First-principles data

According to r2SCAN, MoW3S7Te (P3m1) has an electron band mass of 0.43 m0. According to B3PW91, Al1 As7 Ga2 In5 P1 (Pm) ((100) in-plane biaxial strain of -4.5%) has a calculated direct band gap of 1.059 eV. According to r²SCAN+D3(BJ), C2 Cl1 N1 O1 (P-1) (under an applied pressure of 1 GPa) has an electron band mass of 2.78 m0. At the PET-MAD-S 1.6 (machine-learned potential) level, La3Li2Sn2 (Immm) (+1.2% biaxial strain in the (001) plane) shows an elastic strain energy of 2.322 meV atom⁻¹ and an average of the two in-plane principal stresses (tension taken as positive) of 1.071 GPa. At the HSE06 level, Co5 Cr2 Mo1 (Cmmm) shows a V/N of 11 Å^3/atom. At the rVV10 level, C11H17NO3 (P1) shows a lattice parameter along the a axis of 5.735 Å, a lattice parameter b of 6.416 Å, a c of 8.333 Å, a volumetric mass density of 1.322 g cm⁻³, an average nearest-neighbor distance ⟨d_NN⟩ of 1.164 Å and a minimum first-shell distance around H of 1.080 Å. At the PBEsol level, MnNi2Al3 (P4/mmm) (remark: not the ground state) shows a V/N of 12 Å^3/atom. According to HSE06, C10H24N2NiO6 (C2) (under an applied pressure of 1 GPa) has a magnetic moment per atom of 0.0 μB/atom. According to HSE06+BSE, C7H8S (P21) has an E_b (lowest direct exciton) of 1.220 eV and a refractive index at λ = 589 nm from the Bethe–Salpeter equation of 1.877. At the r2SCAN level, Cd1 N1 Zr2 (Cmcm) shows a K_0 of 133 GPa. At the r2SCAN level, Ru (elemental ruthenium) shows a V/N of 14 Å^3/atom. In the lab, it shows a volume of 13.57 Å³/atom (diffraction). At the PBEsol level, Al3 As2 Sb1 (P-3m1) (P-3m1-ordered, unlike-pair fraction 33%) shows a V/N of 20 Å^3/atom.